Computed values

Formula & Space group & System & Method & Remark & Result & measured \\
\hline
Zr-W-Pt compound Zr$_6$WPt & I4/mmm, No. 139 & uniaxially strained by -2.4% along [110] & DFT (PBEsol) & - & volume per atom 19.8 A^3/atom & - \\
BeZnTe2 & Pmn21 & +1.2% uniaxial strain along [001] & vdW-DF2 & - & calculated smallest direct gap 1.474 eV & - \\
tetragonal silver gallium sulfide & - & -4.5% (001) biaxial strain & r2SCAN meta-GGA & without LO-TO splitting & top zone-centre optical mode 371 cm-1 & unstrained AgGaS2 (I-42d): highest zone-centre phonon = 368 cm⁻¹ (a transverse E mode) \\
Cd-Al compound Cd$_2$Al & Cmmm, No. 65 & - & PET-OMAD-S (machine-learned potential) & without LO-TO splitting & top zone-centre optical mode 184 cm-1 & - \\
manganese aluminum boride MAB phase & - & +2% (001) biaxial strain & r2SCAN meta-GGA & without LO-TO splitting & top zone-centre optical mode 869 cm-1 & - \\
In$_5$AlAs$_2$Sb$_4$ & P3m1, No. 156 & +1% (0001) biaxial strain & r2SCAN meta-GGA & - & lowest optical-branch frequency at the BZ center (negative for an imaginary mode) 25.02 cm-1 & - \\
lanthanum gallium selenide (LaGaSe$_2$) & Pmn2$_1$, No. 31 & - & r2SCAN meta-GGA & - & volume per atom 25.1 A^3/atom & - \\
high-pressure clinoenstatite (magnesium metasilicate) & - & -2.25% (001) biaxial strain & rigid-ion Morse (force field) & doubtful: the cell's symmetry or starting geometry may have kept it from a lower structure & strain energy 7.595 meV per atom; half-trace of the in-plane stress tensor (compression negative) -1.553 GPa & - \\